Calculated properties

DFT-PBE gives PbHg2Sn2S5 in I4/mmm (remark: doubtful: the cell's symmetry or starting geometry may have kept it from a lower structure) a heat of formation of -0.26 eV atom⁻¹.
Measurements on HfAl3 (I4/mmm) find a formation enthalpy of -148 kJ/mol, or -0.384 eV per atom (give or take 0.021, at 300 K, by direct drop calorimetry). PET-OMAD-S (machine-learned potential) predicts that L12 HfAl3 in Pm-3m, cubic has a heat of formation of -0.37 eV atom⁻¹.
vdW-DF predicts that NaPt2Se3 in P63mc, hexagonal (remark: doubtful: it includes the strain energy of another functional's geometry) has a heat of formation of -0.47 eV atom⁻¹.
Experimentally, FeAl (Pm-3m) has a formation enthalpy of -50 kJ/mol (B2). DFT-r2SCAN gives FeAl in Pm-3m, cubic (remark: doubtful: it includes the strain energy of another functional's geometry) a heat of formation of -0.11 eV atom⁻¹.
PET-OMat-S (machine-learned potential) gives InGa2As3 in Cmc21, orthorhombic a heat of formation of -0.28 eV atom⁻¹.
DFT-PBE predicts that TiTaAlC in P-3m1 has a heat of formation of -0.67 eV atom⁻¹.
DFT-PBE gives W2Mo in P-3m1 (remark: doubtful: it includes the strain energy of another functional's geometry) a heat of formation of 0.02 eV atom⁻¹.
DFT (LDA) predicts that ScGe2SbS5 in P3m1 (remark: doubtful: it includes the strain energy of another functional's geometry) has a heat of formation of -0.80 eV atom⁻¹.